zincblende gallium monoarsenide [F-43m]; HSEsol; lattice parameter along the a axis: 5.629 Å; vs lab value: a = 5.65 Å (zincblende, 298 K)
alpha-tricadmium diarsenide [I4$_1$/acd]; vdW-DF2; lattice parameter along the a axis: 13.419 Å; lattice parameter c: 26.876 Å; vs lab value: a = 12.665, c = 25.516 Å (body-centred tetragonal I41/acd, single crystal, X-ray diffraction)
rock-salt YbSe [Fm-3m]; r²SCANh; calculated VBM–CBM gap: 0.35 eV; vs lab value: band gap 1.35 eV (lower end of a quoted experimental range)
Pt$_2$B [P6$_3$/mmc]; r²SCAN-L; formation enthalpy: -0.15 eV atom⁻¹
PtS [P42/mmc]; vdW-DF3-opt2; calculated VBM–CBM gap: 0.41 eV; vs lab value: band gap 0.64 eV (tetragonal, B17, polycrystal, thermal gap, p-type)
Mn$_2$BaP$_2$ [I4/mmm]; r²SCAN+D4; compression modulus: 56 GPa
SrGa2O4 [P21/c]; PBEsol; formation enthalpy: -2.29 eV atom⁻¹
lacunar spinel V$_4$AlS$_8$ [F-43m]; HSE06; cell volume per atom: 18.4 Å³ per atom